First-principles data

DFT-LDA run on antiperovskite Co3MgC finished: magnetic moment per atom = 0.2 μB/atom
DFT-LDA run on potassium metaniobate [P4mm, tetragonal] finished: volume per atom = 12 Å3/atom; vs lab value: volume 12.98 Å³/atom (diffraction)
DFT (PBEsol) run on WHfCN [P3m1, trigonal], uniaxially strained by +1% along [0001] finished: volume per atom = 11 Å3/atom
DFT (PBEsol) run on witherite (barium carbonate) [Pnma, orthorhombic] finished: ρ = 4.405 g/cm3, average nearest-neighbor distance = 1.580 Å, lattice constant a = 6.333 Å, length of lattice vector b = 5.292 Å, lattice parameter c = 8.878 Å, average distance from the Ba site to its 12 nearest neighbors = 2.887 Å; vs lab value: density 4.308 g/cm³ (witherite, 299 K, X-ray cell volume), a = 6.428, b = 5.313, c = 8.896 Å (diffraction, on the paper's own axes)
PET-MAD-S 1.6 (machine-learned potential) run on Pb2Ge2Se2TeS [P4/mmm, tetragonal] finished: wavenumber of the lowest-lying optical phonon at the Brillouin zone centre (negative if imaginary) = -150.7 cm^-1
DFT (r2SCAN) run on GeSi5N8 [Pm] finished: shortest Si–X distance (X in the first shell) = 1.712 Å, longest Si–neighbour distance in the first coordination sphere = 1.754 Å
DFT (PBE) run on rock-salt TiN [Fm-3m] finished: volume per atom = 10 Å3/atom; vs lab value: volume 9.51 Å³/atom (diffraction)
DFT (PBE) run on cadmium aluminum selenide [Fd-3m, cubic], with the lattice vectors of CdCr2Se4 finished: average nearest-neighbor distance = 2.581 Å, average distance from the Al site to its 6 nearest neighbors = 2.576 Å
DFT (PBE) run on wurtzite indium monophosphide finished: calculated direct gap E_g,dir = 0.423 eV; vs lab value: InP (P63mc): band gap 1.42 eV (nanostructure, 300 K, photoluminescence)
DFT (PBE) run on ordered Hf0.5Zr0.5N [P4/mmm, tetragonal] finished: C13 = 114.1 GPa, C33 = 566.1 GPa, C44 = 117.0 GPa, ν_H = 0.255, polycrystalline P-wave velocity = 6.683 km/s, transverse wave speed c_T in a polycrystalline solid = 3.834 km/s
RPBE run on PbSnAg5O6 [P312, trigonal], -2.25% uniaxial deformation along [11-20], cell otherwise fixed finished: calculated band gap E_g = 0.0 eV
DFT (PBE) run on ordered Ga0.5Al0.5N [P3m1, trigonal], -0.75% (11-20) biaxial strain finished: static ε_r = 10
DFT (PBE) run on MgBeSe2 [R-3m] finished: volume per atom = 18 Å3/atom
DFT (PBEsol) run on ordered AlP0.6As0.4 [R3m, rhombohedral] finished: hole conductivity effective mass (directional harmonic mean) = 0.300 mₑ
GLLB-SC run on Cd4S3Se [P-43m], +2% uniaxial strain along [110] finished: hole conductivity effective mass (directional harmonic mean) = 0.345 mₑ
DFT (r2SCAN) run on SnGaFe6 [P-6m2, hexagonal], FM finished: density of states within about 0.2 eV of the Fermi energy = 0.525 states/eV per atom, spin polarization ratio near the Fermi energy = -29.34 %, highest spin moment of any atom = 2.596 μB
DFT (PBE) run on Zn3Hg5S7Se [P3m1, trigonal], -0.5% (11-20) biaxial strain finished: volume per atom = 25 Å3/atom
DFT (r2SCAN) run on InAgNi [P63/mmc, hexagonal] finished: density of states within about 0.2 eV of the Fermi energy = 0.506 states/eV per atom
vdW-DF run on PtSn3S8 [R-3m, rhombohedral] finished: formation energy = -0.5 eV atom⁻¹
DFT (PBEsol) run on HfZnCu2Se4 [I-4, tetragonal], uniaxially strained by +1% along [001] finished: volume per atom = 22 Å3/atom
GW (G0W0@PBE) run on tungsten(IV) sulfide [P63/mmc, hexagonal], uniaxially strained by +1% along [11-20] finished: calculated band gap E_g = 1.3 eV; vs lab value: unstrained WS2 (layer-type, P63/mmc): band gap 1.35 eV
RPBE run on Pt3SnS2Se6, sheet finished: ionisation energy = 5.3 eV
DFT (PBEsol) run on dititanium nitride [P-3m1, trigonal] finished: density of states within about 0.2 eV of the Fermi energy = 1.079 states/eV per atom, average Fermi velocity = 2.080 10⁵ m/s, direction-averaged Drude plasma frequency = 3.952 eV, free-carrier plasma energy in the ab plane = 3.807 eV, unscreened plasma frequency along c = 4.227 eV, orientation-averaged ρλ product = 7.699 10⁻¹⁶ Ω m²
DFT (r2SCAN) run on NiPd4Pt3Si8 [Pm, monoclinic], uniaxially strained by -3% along [100] finished: density of states within about 0.4 eV of the Fermi energy = 0.247 states/eV per atom
DFT (r2SCAN) run on Ag3Sb [P63/mmc, hexagonal] finished: volume per atom = 21 Å3/atom; vs lab value: Ag3Sb (Pmm2): volume 18.93 Å³/atom (diffraction)
WC run on tetragonal barium metatitanate [P4mm, tetragonal] finished: calculated band gap E_g = 1.8 eV; vs lab value: band gap 3.2 eV (tetragonal, approximate)
DFT (r2SCAN) run on Ta2RuN3 [P3] finished: ρ = 12.37 g/cm3, average nearest-neighbor distance = 2.066 Å, lattice constant a = 5.183 Å, lattice parameter c = 5.830 Å, mean first-shell distance at the Ru site = 2.141 Å
DFT (PBEsol) run on Zn3Ba2As2O2 [I4/mmm, tetragonal], (100) biaxial strain, ε_∥ = +3%, ε_⊥ = 0 finished: average nearest-neighbor distance = 2.443 Å, shortest O–X distance (X in the first shell) = 2.075 Å, longest O–neighbour distance in the first coordination sphere = 2.137 Å
DFT (PBE) run on Hf2ZrSnO8 [Amm2] finished: electron band mass = 0.63 mₑ
DFT (PBE) run on Tl3Ga3S2Se4, sheet (remark: doubtful) finished: ionisation energy = 5.7 eV
DFT (PBE) run on tetragonal lead(II) titanate, uniaxially strained by +1.5% along [110] finished: E_strain = 1.611 meV atom⁻¹, longitudinal stress in uniaxial tension (+) or compression (−) = 2.403 GPa
MACE-MPA-0 (machine-learned potential) run on HfPt7Si8 [Pm] finished: bulk modulus B = 171 GPa